First-principles data

| Crystal | Symmetry | Method | V/N [A^3/atom] | expt. |
|---|---|---|---|---|
| D022 titanium trialuminide | - | MACE-MPA-0 (machine-learned potential) | 16 | - |
| ErSmTi2Fe22 | Cm | DFT-PBE | 13 | - |
| CdS | P63mc | PET-OMat-S (machine-learned potential) | 26 | CdS (F-43m): volume = 24.81 Å³/atom (diffraction) |
| ordered Sn0.5625Si0.4375 | Cmm2, #35 | DFT-PBEsol | 28 | - |